DFT (PBEsol) gives Ga3Pt2 (P-3m1) an average DOS within approximately ±0.2 eV of the Fermi level of 0.228 states/eV per atom, a polarization-averaged intraband plasma energy of 5.152 eV, an ab-plane unscreened plasma frequency of 5.643 eV, a Drude plasma energy ħω_p along the c axis of 3.993 eV, a ⟨ρλ⟩ (orientational average) of 16.95 10⁻¹⁶ Ω m² and a basal-plane resistivity scaling figure of merit (ρ0λ) of 14.52 10⁻¹⁶ Ω m².

PET-OMAD-S (machine-learned potential) predicts that Ti2MoN3 (I4/mmm) has a C44 of 77.59 GPa, a ν_VRH of 0.309, a longitudinal wave velocity of the polycrystalline aggregate of 7.978 km s⁻¹, an aggregate shear-wave velocity VS of 4.191 km s⁻¹ and a Debye temperature from elastic constants of 658.7 K.

r2SCAN meta-GGA predicts that TaP (P63/mmc) (with the lattice vectors of VP) has an electrical resistivity at 300 K of 15.1 μΩ-cm. As measured, unstrained TaP (I41md) has a resistivity of 77.98 μΩ cm (single crystal, in the basal plane, 300 K, dc transport in a PPMS).

r2SCAN meta-GGA predicts that Ru3TaNb2 (P4/mmm) has a bulk modulus of 248 GPa.

r2SCAN meta-GGA gives AlCu2Ag (P-6m2) (with the lattice vectors of AgCu2Sn) a product of resistivity and electron mean free path along the c direction of 10.07 10⁻¹⁶ Ω m².

MS2 gives hexagonal TiB2 an average DOS within approximately ±0.4 eV of the Fermi level of 0.128 states/eV per atom.

PBEsol+D3(BJ) gives ZnSiN2 (R3m) (+1.5% biaxial strain in the (0001) plane) a mh* (harmonic average over directions) of 0.516 m₀.

DFT (PBEsol) predicts that ordered Hf0.25Ti0.75N (Cmmm) has an average DOS within approximately ±0.2 eV of the Fermi level of 0.419 states/eV per atom.

GW (G0W0 from PBE) gives TiPtSn (F-43m) (on the lattice of TiPtGe) a computed smallest valence-to-conduction band gap at the same k-point of 2.201 eV.

GFN1-xTB (tight binding) gives zinc-blende GaAs (F-43m) (-2.4% uniaxial strain along [110]) an elastic strain energy of 3.506 meV/atom and a uniaxial stress σ (positive in tension) of -2.014 GPa.

DFT (PBEsol) predicts that La2PSe (P4/mmm) has an average DOS within approximately ±0.4 eV of the Fermi level of 0.380 states/eV per atom, a Hill-averaged shear modulus GH of 44.35 GPa, a modulus of elasticity (Hill average) of 112.2 GPa, a max. Γ phonon freq. (computed cell) of 222.5 1/cm, an energy relative to the composition-weighted average of LaSe and LaP in their Fm-3m forms of -46.96 meV/atom and a ν_VRH of 0.265.

RPBE predicts that tetragonal CaC2 (at 20 GPa) has a volume of 13.2 Å³/atom. When CaC2 (P-1) at ambient pressure is measured, the volume is 16.32 Å³/atom (diffraction).